[DFT-PBEsol] BaPS3 (No. 14): cell volume per atom = 25 Å³ per atom; vs experiment: volume = 25.44 Å³/atom (diffraction)
[DFT-PBE] Pr2TiAlO6 (R-3): cell volume per atom = 12 Å³ per atom
[spline MEAM (force field)] open-framework Si (Si24), biaxially strained by -1.5% in the (001) plane: lowest ω_opt(Γ) (< 0 if imaginary) = 60.93 cm-1
[DFT (LDA)] SrGa2Sn (P4/mmm), at 0.5 GPa (remark: doubtful): mean density of states in a window of roughly ±0.2 eV centred on E_F = 0.527 states/eV per atom, average band velocity magnitude at E_F = 5.947 10⁵ m/s